Simulation summary

r²SCAN run on InB3N4 (space group #215) finished: elastic constant C44 = 152.2 GPa, Poisson's ratio (Hill average) = 0.276, Vickers hardness (empirical estimate) = 22.25 GPa, longitudinal speed of sound in a polycrystal = 9.542 km/s, transverse speed of sound in a polycrystal = 5.308 km/s, elastic Debye temperature = 877.4 K
PBEsol run on L21 YPd2In finished: elastic constant C44 = 44.19 GPa, Poisson's ratio (Hill average) = 0.368, longitudinal speed of sound in a polycrystal = 4.228 km/s, transverse speed of sound in a polycrystal = 1.932 km/s, elastic Debye temperature = 244.1 K
PBEsol run on zinc-blende AlAs finished: elastic constant C44 = 51.68 GPa, Poisson's ratio (Hill average) = 0.267, Vickers hardness (empirical estimate) = 5.995 GPa, longitudinal speed of sound in a polycrystal = 5.807 km/s, transverse speed of sound in a polycrystal = 3.273 km/s, elastic Debye temperature = 382.1 K; vs lab value: C44 57.2 GPa (zinc blende, 300 K), Poisson's ratio 0.26 (zincblende), microindentation hardness 5 GPa (sphalerite, 50 g load), longitudinal speed of sound 5.7 km/s (approximate, derived from GaAs/AlAs superlattice line frequencies with elastic model, along growth axis, Raman folded acoustic phonons), Debye temperature 416 K (single crystal)
r²SCAN run on Ti2TaRu3 (space group P4/mmm) finished: elastic constant C44 = 95.42 GPa, Drude plasma energy (mean over directions) = 4.086 eV, Drude plasma energy (in the basal plane) = 4.340 eV, Drude plasma energy (along c) = 3.523 eV, resistivity times mean free path, ρλ (mean over directions) = 15.78 10⁻¹⁶ Ω m², resistivity times mean free path, ρλ (in the basal plane) = 14.18 10⁻¹⁶ Ω m²
PET-OMAD-S (machine-learned potential) run on KZnAs (space group #194) finished: elastic constant C44 = 14.54 GPa, Poisson's ratio (Hill average) = 0.237, longitudinal speed of sound in a polycrystal = 4.169 km/s, transverse speed of sound in a polycrystal = 2.449 km/s, elastic Debye temperature = 273.4 K
LDA run on HfAg2In (space group #225) finished: elastic constant C44 = 73.36 GPa, Poisson's ratio (Hill average) = 0.397
PBE run on B2 NiAl (space group Pm-3m) finished: elastic constant C44 = 117.2 GPa, Poisson's ratio (Hill average) = 0.304, longitudinal speed of sound in a polycrystal = 6.588 km/s, transverse speed of sound in a polycrystal = 3.496 km/s, elastic Debye temperature = 506.5 K; vs lab value: C44 112.1 GPa (single crystal), Poisson's ratio 0.318 (ultrasonic pulse-echo)
PBE run on CsCl-type CsBr, at a pressure of 4 GPa finished: elastic constant C44 = 16.88 GPa, Poisson's ratio (Hill average) = 0.288, longitudinal speed of sound in a polycrystal = 3.139 km/s, transverse speed of sound in a polycrystal = 1.712 km/s, elastic Debye temperature = 174.4 K; vs lab value: CsBr (CsCl structure, Pm-3m) at ambient pressure: longitudinal speed of sound 2.464 km/s (polycrystal, derived from elastic constants and density, VRH average), transverse speed of sound 1.393 km/s (polycrystal, derived from elastic constants and density, VRH average); CsBr (CsCl type, Pm-3m) at ambient pressure: C44 7.6 GPa (single crystal, 286 K); CsBr (Pm-3m) at ambient pressure: Poisson's ratio 0.27, Debye temperature 148 K
PET-OMAD-S (machine-learned potential) run on InAl2P2Sb (space group I-4m2) finished: elastic constant C44 = 41.90 GPa, Poisson's ratio (Hill average) = 0.292, Vickers hardness (empirical estimate) = 4.748 GPa, longitudinal speed of sound in a polycrystal = 5.205 km/s, transverse speed of sound in a polycrystal = 2.823 km/s, elastic Debye temperature = 321.9 K
PET-OMAD-S (machine-learned potential) run on ZrHfC2 (space group P4/mmm) finished: elastic constant C44 = 115.0 GPa, Poisson's ratio (Hill average) = 0.231, longitudinal speed of sound in a polycrystal = 6.563 km/s, transverse speed of sound in a polycrystal = 3.883 km/s, elastic Debye temperature = 552.0 K
PBEsol run on RbCl (space group R-3m) finished: elastic constant C44 = 15.03 GPa, highest zone-centre vibration of the computed cell = 125.1 cm⁻¹, Poisson's ratio (Hill average) = 0.259, longitudinal speed of sound in a polycrystal = 3.241 km/s, transverse speed of sound in a polycrystal = 1.849 km/s, elastic Debye temperature = 198.3 K; vs lab value: RbCl (Fm-3m): Debye temperature 169 K (from elastic constants at 4.2 K); RbCl (NaCl structure, Fm-3m): longitudinal speed of sound 3.093 km/s (polycrystal, derived from elastic constants and density, VRH average); RbCl (rock salt, Fm-3m): Poisson's ratio 0.297 (295 K, Hill average from single-crystal stiffnesses, ultrasonic pulse), transverse speed of sound 1.653 km/s (300 K, Hill average of single-crystal elastic constants, ultrasonic pulse)
PET-MAD-S 1.6 (machine-learned potential) run on ScIrSi3 (space group #107) finished: elastic constant C44 = 41.67 GPa, Poisson's ratio (Hill average) = 0.376, longitudinal speed of sound in a polycrystal = 5.234 km/s, transverse speed of sound in a polycrystal = 2.334 km/s, elastic Debye temperature = 310.7 K
PBEsol run on L21 ScNi2Sn finished: elastic constant C44 = 80.74 GPa, Poisson's ratio (Hill average) = 0.323, longitudinal speed of sound in a polycrystal = 5.278 km/s, transverse speed of sound in a polycrystal = 2.698 km/s, elastic Debye temperature = 367.1 K
PET-OMAD-S (machine-learned potential) run on BeZn2S3 (space group #156) finished: elastic constant C44 = 34.79 GPa, Poisson's ratio (Hill average) = 0.292, longitudinal speed of sound in a polycrystal = 5.981 km/s, transverse speed of sound in a polycrystal = 3.243 km/s, elastic Debye temperature = 414.7 K
PET-OMat-S (machine-learned potential) run on TiCoCu2 (space group #99) finished: elastic constant C44 = 67.77 GPa, Poisson's ratio (Hill average) = 0.403
PBEsol run on rock-salt MgS (space group #225), at a pressure of 15 GPa finished: elastic constant C44 = 62.15 GPa, Poisson's ratio (Hill average) = 0.258, longitudinal speed of sound in a polycrystal = 8.817 km/s, transverse speed of sound in a polycrystal = 5.035 km/s, elastic Debye temperature = 674.6 K
PBE run on RhAl3 (space group #221) finished: elastic constant C44 = 41.08 GPa, Poisson's ratio (Hill average) = 0.354, longitudinal speed of sound in a polycrystal = 6.110 km/s, transverse speed of sound in a polycrystal = 2.904 km/s, elastic Debye temperature = 398.5 K
MACE-MPA-0 (machine-learned potential) run on PtRhCu6 (space group P-6m2) finished: elastic constant C44 = 40.39 GPa, Poisson's ratio (Hill average) = 0.359, longitudinal speed of sound in a polycrystal = 4.427 km/s, transverse speed of sound in a polycrystal = 2.077 km/s, elastic Debye temperature = 297.6 K
PBEsol run on AuCu2In (space group #164) finished: elastic constant C44 = 48.70 GPa, Poisson's ratio (Hill average) = 0.397, longitudinal speed of sound in a polycrystal = 3.607 km/s, transverse speed of sound in a polycrystal = 1.494 km/s, elastic Debye temperature = 200.7 K
PBEsol run on hawleyite (CdS) finished: elastic constant C44 = 26.56 GPa, Poisson's ratio (Hill average) = 0.370, longitudinal speed of sound in a polycrystal = 4.206 km/s, transverse speed of sound in a polycrystal = 1.911 km/s, elastic Debye temperature = 220.0 K; vs lab value: CdS (P63mc): Poisson's ratio 0.364 (isotropic average of measured elastic constants), longitudinal speed of sound 4.47 km/s; CdS (hexagonal, class 6mm, P63mc): transverse speed of sound 1.8 km/s (piezoelectrically stiffened shear mode v4D); CdS (wurtzite, P63mc): Debye temperature 215 K (calorimetric, low-temperature limit)
SevenNet-0 (machine-learned potential) run on Hf3ZrN4 (space group #187) finished: elastic constant C44 = 102.2 GPa, Poisson's ratio (Hill average) = 0.322, longitudinal speed of sound in a polycrystal = 5.853 km/s, transverse speed of sound in a polycrystal = 2.998 km/s, elastic Debye temperature = 438.7 K
PBEsol run on ZnGeN2 (space group #160) finished: elastic constant C44 = 70.38 GPa, Poisson's ratio (Hill average) = 0.292, longitudinal speed of sound in a polycrystal = 6.711 km/s, transverse speed of sound in a polycrystal = 3.636 km/s, elastic Debye temperature = 535.3 K
MACE-MPA-0 (machine-learned potential) run on Ga2BAs2Sb (space group #119) finished: elastic constant C44 = 35.10 GPa, Poisson's ratio (Hill average) = 0.324, Vickers hardness (empirical estimate) = 3.883 GPa, longitudinal speed of sound in a polycrystal = 4.269 km/s, transverse speed of sound in a polycrystal = 2.180 km/s, elastic Debye temperature = 261.2 K
PET-OMAD-S (machine-learned potential) run on Zr2CN (space group #123) finished: elastic constant C44 = 125.0 GPa, Poisson's ratio (Hill average) = 0.229, longitudinal speed of sound in a polycrystal = 7.830 km/s, transverse speed of sound in a polycrystal = 4.640 km/s, elastic Debye temperature = 664.0 K